compound	symmetry	system	measured	method	volume [Å³ per atom]
Y$_2$Mg	P4/mmm, no. 123	-	-	DFT-LDA	26.8
GaIn$_2$P$_3$	R3, no. 146	-	-	OFR2	23.5
AlGaCaSe$_2$S$_2$	P2$_1$, no. 4	-0.8% biaxial strain in the (010) plane	-	r2SCAN meta-GGA	24.2
TiBa$_2$LiO$_6$	Fm$\bar{3}$m, no. 225	-	-	DFT (PBEsol)	13.1
Nb$_2$SrBa$_3$O$_9$	P$\bar{3}$m1, no. 164	-3% biaxial strain in the (10-10) plane	unstrained Nb2SrBa3O9 (P63/mmc): volume 16.33 Å³/atom (diffraction)	HSE06 hybrid DFT	15.1
Al$_4$Rh$_2$Ru	Cmmm, no. 65	-	-	PET-OMat-S (machine-learned potential)	15.0
OsPdSb	F-43m	-	-	r2SCAN-L	18.9
SnSTe	P2$_1$/c, no. 14	-	-	HSE06+D3(BJ)	30.7
In4SOTe4	Imm2	-	-	HSE06 hybrid DFT	40.6
MoSi2-type AlAu$_2$	I4/mmm, no. 139	-	-	HSE06 hybrid DFT	16.4
anti-CdI2-type Ta$_2$C	-	-	volume 13.77 Å³/atom (293 K, diffraction)	DFT (PBEsol)	13.6
Cd3SnSe4	I-42m	-	-	r2SCAN meta-GGA	31.0
PdRu$_3$Zr$_2$Si$_3$	Amm2, no. 38	-	-	MACE-MPA-0 (machine-learned potential)	15.4
AuPdAgLa	Pmmm, no. 47	-	-	vdW-DF3-opt1	20.7
ZrGeO4	Cmmm	at 6 GPa	ZrGeO4 (I41/a) at ambient pressure: volume 10.41 Å³/atom (diffraction)	DFT-LDA	10.6
In3SbSe2	I4/mmm	+1.6% uniaxial strain along [110]	-	r2SCAN-L	26.7
Ti2PdSb3	P-4m2	-	-	OFR2	19.9
AlB$_5$P$_5$As	Pm, no. 6	-	-	PET-OMat-S (machine-learned potential)	13.4
Al$_3$NiTa$_2$	P6$_3$/mmc, no. 194	at 5 GPa	-	DFT (PBEsol)	14.1
Sn$_3$As$_2$SeS$_5$	P1, no. 1	+1% biaxial strain in the (010) plane	-	PET-OMAD-S (machine-learned potential)	25.1
Ga5PAs3Sb	R3m	-	-	DFT (PBEsol)	23.3
NiIrMo$_2$	Pmm2, no. 25	-	-	PET-OMat-S (machine-learned potential)	14.2
TiNiSb	P4/nmm	-	TiNiSb (F-43m): volume 16.87 Å³/atom (diffraction)	r2SCAN meta-GGA	16.6
ZnAs$_2$	Pna2$_1$, no. 33	-	ZnAs2 (P21/c): volume 23.29 Å³/atom (diffraction)	SCAN+rVV10	22.9